Experiment gives K3Cu3Th2S7 (Pbcn) a volume of 23.32 Å³/atom (273 K, diffraction). Calculations on K₃Cu₃Th₂S₇ (#63) with HSEsol yield a cell volume per atom of 23.1 Å³ per atom.
With r²SCAN0, we obtain for Heusler Ru2MnSi (Fm-3m) a cell volume per atom of 12.7 Å³ per atom.
Experimentally, Ni2HfGa (Fm-3m) has a = 6.045 Å (diffraction). With HSEsol, we obtain for Ni₂HfGa (#225) a lattice parameter a of 5.983 angstrom.
As measured, SiI4 (Pa-3) has a volume of 42.98 Å³/atom (diffraction). With HSE06, we obtain for SiI₄ (#205) a cell volume per atom of 56.5 Å³ per atom.
In experiments on InSb2Se4Br (C2/m), the volume is 27.35 Å³/atom (293 K, diffraction). With PBE+D3, we obtain for InSb₂Se₄Br (#12) a cell volume per atom of 27.0 Å³ per atom.
Calculations on Ba3Er2P4S16 (Pbcn) with RPBE (remark: 4f levels left out) yield a calculated Eg (direct) of 2.53 eV.
With HSEsol, we obtain for USi3 (Pm-3m) a U spin moment of 1.31 μB.
Calculations on K₂Mn(SO₄)₂·2H₂O (#2) with revPBE (remark: it relaxed far from the starting structure) yield a lattice parameter a of 6.964 angstrom, a length of lattice vector b of 7.631 angstrom, a unit-cell parameter c of 11.398 angstrom, an angle between the b and c axes of 78.34 deg, an interaxial angle β of 67.94 deg and a unit cell angle ∠(a, b) of 78.98 deg.
Measurements on CaTaO2N (perovskite, Pnma) find an optical gap of 2.4 eV (powder, 298 K, diffuse reflectance onset). With TASK, we obtain for CaTaO2N (Pmc21) (on the r2SCAN structure) a calculated Eg (direct) of 2.44 eV.
In the lab, CeB4 (P4/mbm) shows a = 7.202, c = 4.093 Å (tetragonal). Calculations on CeB₄ (#127) with r2SCAN yield a lattice parameter a of 7.178 angstrom and a unit-cell parameter c of 4.076 angstrom.
With HSEsol, we obtain for Ba₂YTaO₆ (#225) a cell volume per atom of 14.7 Å³ per atom.
Measurements on Zr2Ni (I4/mcm) find a formation enthalpy of -93.5 kJ/mol (by direct synthesis calorimetry). Calculations on C16 Zr₂Ni (#140) with PET-OMATPES (a learned potential that was trained on r²SCAN), at its own relaxed structure and not DFT's yield a heat of formation of -0.31 eV per atom.
With r2SCAN, we obtain for Bi₂WO₆ (#29) a crystal cohesive energy of 5.13 eV per atom.
With SCAN, we obtain for ulexite (NaCaB₅O₆(OH)₆·5H₂O) a heat of formation of -1.75 eV per atom.
Calculations on layered LiCoO₂ with r²SCANh yield a C33 of 252 GPa, a C44 of 70.5 GPa and a C66 of 156 GPa.
Experiment gives HfO2 (P21/c) a volume of 11.53 Å³/atom (diffraction). With rVV10, we obtain for baddeleyite-type HfO₂ a cell volume per atom of 11.9 Å³ per atom.
Calculations on Ce3Ga3Ge2O10S3 (P-62c) with r2SCAN yield a Ce spin moment of 0.94 μB.
Measurements on CsBr (Pm-3m) find a formation enthalpy of -97.64 kcal/mol, or -2.117 eV/atom (298 K). With BLYP, we obtain for B2 CsBr a heat of formation of -1.81 eV per atom.
Experimentally, U3Si (I4/mcm) has a volume of 19.77 Å³/atom (diffraction). Calculations on tetragonal U₃Si with LAK yield a cell volume per atom of 21.6 Å³ per atom.
Calculations on ErCl₃ (#12) with revTPSS (remark: it relaxed far from the starting structure) yield a cell volume per atom of 37.8 Å³ per atom.
Calculations on CdI2-type VCl2 (P-3m1) with optB86b-vdW yield a calculated Eg (direct) of 1.46 eV.
As measured, MnPSe3 (R-3) has a band gap of 2.29 eV (295 K, optical transmission). Calculations on MnPSe₃ (#148) (on the r2SCAN+rVV10 structure) with r²SCAN0 yield a calculated Eg (direct) of 3.43 eV.
In experiments on HgSO4 (Pmn21), the volume is 12.65 Å³/atom (diffraction). With HSEsol, we obtain for HgSO₄ (#31) a cell volume per atom of 12.5 Å³ per atom.
Experimentally, Fe4N (Pm-3m) has a saturation moment per atom of 1.8 μB. With HSE06, we obtain for gamma′-Fe₄N a magnetization M of 2.28 μB per atom.